KCuO [I4/mmm]
functional: hybrid DFT (HSE06)
average volume per atom: 20.1 Å³/atom
experiment: volume = 19.82 Å³/atom (diffraction)

KNa2Ag2Cl5 [I4/mmm]
functional: DFT (PBEsol)
average volume per atom: 22.6 Å³/atom

Ag2ZnSiS4 [Pc]
functional: r2SCAN+rVV10
average volume per atom: 20.5 Å³/atom

KAu2Bi [P4/nmm]
functional: r2SCAN+rVV10
average volume per atom: 28.1 Å³/atom

Li3Rh [P6/mmm]
functional: r2SCAN+D4
average volume per atom: 13.8 Å³/atom

Cs3SbTe3 [R3m]
functional: r2SCAN+rVV10
average volume per atom: 46.0 Å³/atom

BaW2P2 [Amm2]
functional: DFT (PBE)
average volume per atom: 24.9 Å³/atom

beta-Al2TiO5 [Cmcm]
functional: DFT (r2SCAN)
average volume per atom: 10.2 Å³/atom